First-principles data

* ordered Sn0.75Ge0.25S2 (P2/m, No. 10): r2SCAN+rVV10 bulk elastic modulus 37 GPa
* B20 FeGe (P213): r2SCAN volume 13 Å³ per atom [observed: volume 12.89 Å³/atom (diffraction)]
* high-temperature BaSiO3, N_O center: the study of a defect (r2SCAN, against HSE06's band edges) ΔE_f of the defect at midgap under optimal growth conditions for its formation 1.53 eV
* Sr3GeSi2O9 (C2/c, No. 15): HSE06 computed minimum direct energy gap 6.05 eV